First-principles data

Compound & Symmetry & Case & Functional & Remark & Result & experiment \\
\hline
cubic MnV₄W & F4̄3m & - & PBEsol+SOC & - & electronic density of states near the Fermi level (within about 0.2 eV) 0.896 states/eV per atom; largest atomic spin magnetic moment 2.627 Bohr magnetons; maximum absolute local orbital moment 0.038 Bohr magnetons & - \\
Sr2SbI & R-3m & - & DFT (LDA) & - & volume per atom 36.5 Å³ per atom & - \\
trigonal Ca₂P₂Sr & P3̄m1 & - & PET-OMAD-S+D3(BJ) (machine-learned potential) & - & shear modulus (VRH average) 23.45 GPa; isotropic Young's modulus in the Voigt–Reuss–Hill (VRH) scheme 59.50 GPa; elastic stiffness c11 85.59 GPa; elastic stiffness c12 33.47 GPa; elastic stiffness c13 35.79 GPa; elastic stiffness c33 39.45 GPa & - \\
CsMgAgS2 & Cmme & +3% biaxial strain in the (010) plane & PET-OMAD-S+D3(BJ) (machine-learned potential) & without LO-TO splitting & highest optical phonon frequency at Γ 386 cm⁻¹ & - \\
orthorhombic MoNbSi₂ & Imm2 & - & r2SCAN+SOC & - & ΔEf -0.24 eV/atom & - \\
tetragonal Au₃Mg & I4/mmm & in the unit cell of TiAu₃ & DFT-r2SCAN & - & electronic density of states near the Fermi level (within about 0.2 eV) 0.267 states/eV per atom; Fermi-surface average of vF 13.18 10⁵ m/s; ħω_p (directional average) 8.517 eV; ab-plane unscreened plasma frequency 8.446 eV; c-axis Drude plasma frequency 8.658 eV; orientation-averaged ρλ product 9.131 10⁻¹⁶ Ω m² & - \\
rhombohedral PdYZn₄ & R3m & - & SevenNet-l3i5 (machine-learned potential) & - & volume per atom 17.2 Å³ per atom & - \\
monoclinic AlGa₂H₃K₃Sb₃ & Cm & - & DFT-PBEsol & - & ΔEf -0.31 eV/atom & - \\
tetragonal ordered ZrSi₀.₅Ge₀.₅O₄ & I4̄m2 & - & SevenNet-0 (machine-learned potential) & - & lowest zone-centre optic mode frequency (negative when imaginary) 122.7 cm⁻¹ & - \\
cubic P₄Si₃ & Fd3̄m & - & r2SCAN+rVV10 & - & volume per atom 17.0 Å³ per atom & - \\
hexagonal IrNbZn & P6̄2m & - & DFT (LDA) & - & electronic density of states near the Fermi level (within about 0.2 eV) 0.840 states/eV per atom & - \\
ZrCuAl2 & P4/mmm & - & DFT-PBEsol & without LO-TO splitting & highest optical phonon frequency at Γ 353 cm⁻¹ & - \\
orthorhombic AlIrRuTa & Pmmm & - & LAK & - & volume per atom 15.2 Å³ per atom & - \\
hexagonal Ag₃Cu₂Mg₃ & P6̄2m & - & DFT-PBEsol & without LO-TO splitting & highest optical phonon frequency at Γ 279 cm⁻¹ & - \\
trigonal ordered Zn₀.₅Hg₀.₅Te & P3m1 & under biaxial strain of +3% in the (112̄0) plane & Stillinger-Weber (force field) & - & volume per atom 31.7 Å³ per atom & - \\
tetragonal Fr₂I₂K₂O & I4/mmm & - & DFT-r2SCAN & - & unit-cell parameter a 5.551 Å; length of lattice vector c 19.08 Å; density ρ 4.486 g/cm3; ⟨dNN⟩ 3.050 Å & - \\
rhombohedral AgIrLa₂ & R3m & - & mBEEF & doubtful: it includes the strain energy of another functional's geometry & ΔEf -0.57 eV/atom & - \\
1T-tantalum(IV) sulfide & - & under uniaxial strain of +2.4% in the [112̄0] direction & optB88-vdW & - & volume per atom 19.9 Å³ per atom & unstrained TaS2 (Fmm2): volume 35.06 Å³/atom (diffraction) \\
monoclinic indium(I) selenide (In₂Se) & C2/m & - & DFT-HSE06 & doubtful: this method may have relaxed the cell to another structure than the given one & electronic density of states near the Fermi level (within about 0.2 eV) 0.175 states/eV per atom & - \\
CoMg & Pm-3m & - & HISS & - & calculated bandgap energy 0.00 eV & - \\
orthorhombic GaLuTe₃ & Cmc2₁ & - & r2SCAN+rVV10 & - & ΔEf -0.94 eV/atom & - \\
monoclinic Cu₂SSe₃SiZn & Cm & under biaxial strain of +0.8% in the (001) plane & DFT-r2SCAN & - & volume per atom 20.4 Å³ per atom & - \\
monoclinic Hg₂MgS₄Sn & Cm & - & HISS & - & volume per atom 24.0 Å³ per atom & - \\
monoclinic ordered Mg₀.₂₅Zn₀.₅Cd₀.₂₅S₀.₇₅Se₀.₂₅ & Cm & - & DFT-HSE06 & doubtful: it includes the strain energy of another functional's geometry & energy relative to the composition-weighted average of MgCd₃S₃Se and MgZn₃S₃Se in their Cm forms 11.85 meV/atom & - \\